DFT results

In experiments on Ni0.5Pt0.5 (alloy, Fm-3m), the ordered moment is 0.28 μB (for Ni, magnetic diffuse neutron scattering). revPBE predicts that NiPt (P-6m2) has a density of states N(E) averaged over approximately E_F ± 0.2 eV of 1.638 states/eV per atom, an avg. Fermi velocity v_F of 2.510 10⁵ m/s, a near-E_F spin polarization of -74.57 % and a maximum atom-resolved spin moment of 0.840 μ_B. MACE-MPA-0 (machine-learned potential) gives monoclinic W₅TaN₆ (#12) an arithmetic mean of the Voigt and Reuss shear moduli of 205.2 GPa and a Hill-averaged Young's modulus of 538.6 GPa. RPBE predicts that Pb5C4Ge (P3m1) (remark: doubtful: it includes the strain energy of another functional's geometry) has a heat of formation of 1.24 eV atom⁻¹. PBE predicts that Hf₂CSn MAX phase has a V/N of 17.5 Å3/atom. Experiment gives FeCo (wairauite, Pm-3m) a density of 8.23 g/cm³ (calculated from X-ray cell). PBEsol gives rhombohedral FeCo (#166) a D_calc of 8.811 g cm⁻³, an average distance from each atom to its closest neighbor of 2.475 Å, a unit cell dimension a of 2.490 Å, a length of lattice vector c of 12.09 Å and an avg. NN distance at the Fe site (12 neighbors) of 2.482 Å. r2SCAN+D3(BJ)-ATM predicts that monoclinic ordered Sc₀.₈₇₅In₀.₁₂₅N (#12) (-0.5% (010) biaxial strain) has a V/N of 11.4 Å3/atom. PBEsol predicts that alpha-lithium aluminum oxide (#166) (+1.5% (0001) biaxial strain) has an ε_s of 12.2. Experimentally, unstrained InSe (phase not stated) has a band gap of 1.3 eV (298 K, direct, bulk). PBE predicts that monoclinic indium monoselenide ([010] axis strained uniaxially by +2.25%) has a calculated E_gap of 0.52 eV.